Calculated properties

## Mo3 Nb2 Ta1 (I4/mmm)
HSE06 hybrid DFT results
cell volume per atom: 16 Å³/atom

## C12H36Br2P4Tc (I-42m), at 2 GPa
rev-vdW-DF2 results
magnetic moment per atom: 0.0 μ_B/atom

## Bi4 S7 Sn1 (P3̄m1)
vdW-DF-cx results
electron band mass: 0.19 m_0

## Ba1 Fe1 O5 Sr2 (Immm), magnetic ordering: ferromagnetic
r2SCAN meta-GGA results
cell volume per atom: 15 Å³/atom

## C₂H₆N₁₀O₂ (P1̄)
TASK results
remark: doubtful
hole effective mass (harmonic mean over directions): 5.451 m_0

## Co6 Ge1 Mn5 (Immm), uniaxial strain ε = +2% along [001]
DFT (PBEsol) results
magnetic moment per atom: 1.7 μ_B/atom

## O8 P1 Sc2 V1 (I4̄m2), pressurized to 6 GPa
LAK results
electron band mass: 1.65 m_0

## S5 Se1 Te1 Zn7 (R3m), uniaxial strain ε = +1.5% along [0001]
PET-MAD-S 1.6 (machine-learned potential) results
cell volume per atom: 21 Å³/atom

## Y2V2O7 (Fd-3m), at 6 GPa
optPBE-vdW results
calculated band gap Eg: 0.0 eV

## Rh7 Zn1 (Fm3̄m)
HSE12 results
frequency of the lowest Γ-point optical mode (negative values denote imaginary frequencies): 118.8 1/cm

## Au4 Mg3 Ta1 (P4/mmm), cell parameters taken from Mg₃HfAu₄
HSE06 hybrid DFT results
compression modulus: 85 GPa

## V3Ta5 (P4/mmm)
DFT (PBEsol) results
electronic density of states near the Fermi level (within about 0.2 eV): 1.564 states/eV per atom

## Pd1 Pt1 S1 Se3 (Cm)
r²SCAN+D3(BJ) results
cell volume per atom: 22 Å³/atom

## Co4 Eu1 P3 (P4/mmm)
PBEsol+SOC results
magnetic moment per atom: 0.9 μ_B/atom

## L10 NiPt, +2.4% biaxial strain in (100), no Poisson relaxation
PBEsol+DMFT results
calculated band gap Eg: 0.0 eV
experiment: unstrained Pt0.5Ni0.5 (alloy, disordered fcc, Fm-3m): band gap 0 eV (a metal, no gap)

## Cs2 H4 Mg1 (I4/mmm)
AM05 results
cell volume per atom: 20 Å³/atom
experiment: Cs2 H4 Mg1 (Pnma): volume 23.59 Å³/atom (diffraction)

## CoPtNi2Si4 (I4mm), +1.2% biaxial strain in the (001) plane
HISS results
calculated band gap Eg: 0.0 eV

## IrC₄N₂H₄Br₂ (Cmmm)
SCAN+rVV10 results
formation enthalpy: -0.1 eV atom⁻¹

## Al6 Co1 La1 (P4/mmm)
r2SCAN meta-GGA results
calculated band gap Eg: 0.0 eV

## As1 C2 Mn4 Ni1 (P6̄m2), (112̄0) in-plane biaxial strain of +1.6%
r2SCAN meta-GGA results
magnetic moment per atom: 1.4 μ_B/atom

## Pt7In (Fm-3m), on the lattice of Hg7In
r2SCAN meta-GGA results
electronic density of states near the Fermi level (within about 0.2 eV): 2.378 states/eV per atom
elastic stiffness c11: -36.83 GPa
elastic stiffness c12: -28.13 GPa
elastic stiffness c44: -25.64 GPa

## Sm4SbSe3 (I4/mmm), -3% biaxial strain in the (001) plane, other dimensions held
DFT (PBEsol) results
electronic density of states near the Fermi level (within about 0.2 eV): 4.646 states/eV per atom
spin polarization ratio near the Fermi energy: 98.30 %
maximum site-projected spin moment: 5.570 μB
elastic strain energy: 24.61 meV per atom
mean in-plane normal stress in the tension-positive convention: -5.268 GPa

## Al2 P2 Sr1 (P6₃/mmc)
PBEsol+D3(BJ) results
calculated band gap Eg: 0.0 eV

## As1 Cu2 Na1 Se4 (P4̄2m), cell parameters taken from AgCu₂AsSe₄
r2SCAN meta-GGA results
remark: doubtful: it relaxed to a cell whose proportions differ from the given one's by over 8%
calculated band gap Eg: 0.0 eV